Compound & Space group & Method & Cell volume per atom [Å3/atom] & experiment \\
\hline
chalcopyrite MgSnP2 & - & HSE06+D3 & 24 & - \\
Y2Mo3O12 (yttrium molybdate) & #32 & r²SCANh & 17 & volume 16.54 Å³/atom (293 K, diffraction) \\
ordered In0.5Al0.5Sb & #115 & r2SCAN meta-GGA & 32 & - \\
Nb4MoMn & #123 & r2SCAN meta-GGA & 16 & - \\
BaPd5P3 & #63 & r2SCAN meta-GGA & 17 & - \\
Nb8Fe & #69 & r2SCAN meta-GGA & 17 & - \\
CaLaMnNbO6 & P21 & r2SCAN meta-GGA & 13 & - \\
BN (boron nitride) & #194 & r²SCAN+rVV10 & 9 & volume 9.04 Å³/atom (diffraction) \\
CsLa3Te4 & #194 & r²SCAN+rVV10 & 38 & - \\
rock-salt ScAs & Fm-3m & r²SCAN+rVV10 & 20 & volume 20.39 Å³/atom (diffraction) \\
anti-rutile dititanium nitride & - & r²SCAN+rVV10 & 12 & volume 12.37 Å³/atom (diffraction) \\
Pd2SnBi & #59 & r²SCAN+rVV10 & 21 & - \\
AgI2 & C2/m & r²SCAN+rVV10 & 34 & - \\
chromium gallium carbide MAX phase & - & GGA-PBEsol & 11 & - \\
PrPdAl & P-62m & r2SCAN meta-GGA & 22 & - \\
ordered Zr0.5Ti1.5InN & #156 & r2SCAN meta-GGA & 15 & - \\
Y5In2O2 & #74 & r2SCAN meta-GGA & 24 & - \\
RhAsS & P213 & r²SCAN+rVV10 & 16 & - \\
AgGaSeS & #9 & HSE06 hybrid DFT & 23 & - \\
LiCaAlN2 & #14 & r2SCAN meta-GGA & 11 & - \\
chalcopyrite ZnGeAs2 & I-42d & HSE06 hybrid DFT & 23 & volume 22.40 Å³/atom (diffraction) \\
ordered AgAlTe1.5S0.5 & #5 & r²SCAN+rVV10 & 28 & - \\
BiRhSe & #198 & r2SCAN meta-GGA & 21 & - \\
Ba3Y2O6 & #139 & r²SCAN0 & 18 & - \\